Simulation summary

TiW₂Mo₂C₅ (titanium tungsten molybdenum carbide) (P3m1) by GGA-PBEsol (remark: without LO-TO splitting) => ω_max(Γ) 729 cm⁻¹
intermetallic MnRh₂Al₃ (P4/mmm), on the lattice of MnCo2Al3 by PET-OMat-S (machine-learned potential) (remark: without LO-TO splitting) => ω_max(Γ) 433 cm⁻¹
intermetallic TaAl₂ (P6/mmm), on the lattice of ZrAl2 by GGA-PBEsol (remark: without LO-TO splitting) => ω_max(Γ) 399 cm⁻¹
GeBi₄Te₇ (P3̄m1), -2% biaxial strain in the (0001) plane by GFN1-xTB (tight binding) (remark: without LO-TO splitting) => ω_max(Γ) 200 cm⁻¹
NaAlPH (P6₃mc) by GGA-PBEsol (remark: without LO-TO splitting) => ω_max(Γ) 1605 cm⁻¹
Na₃ZnF₆ (sodium zinc fluoride) (R3), on the lattice of Na3HgF6 by SevenNet-l3i5 (machine-learned potential) (remark: without LO-TO splitting) => ω_max(Γ) 343 cm⁻¹
W₃HfSe₄Te₄ (Pmm2) by rVV10 (remark: without LO-TO splitting) => ω_max(Γ) 245 cm⁻¹
FeSi (Pm-3m) by GGA-PBEsol (remark: without LO-TO splitting) => ω_max(Γ) 330 cm⁻¹ [lab value: FeSi (cubic B20, P213): highest zone-centre phonon = 454 cm⁻¹ (single crystal, 4 K, far-infrared reflectivity)]
NaCd₂AlSe₃S (Cm) by MACE-MPA-0+D3(BJ) (machine-learned potential) (remark: without LO-TO splitting) => ω_max(Γ) 418 cm⁻¹
La₂Pd₂PBiO₂ (P4mm) by r²SCAN (remark: without LO-TO splitting) => ω_max(Γ) 383 cm⁻¹
Li5VO5 (C2/m) by GGA-PBEsol (remark: without LO-TO splitting) => ω_max(Γ) 691 cm⁻¹
Co₂Al₂SiGe (Imma) by r²SCAN (remark: without LO-TO splitting) => ω_max(Γ) 423 cm⁻¹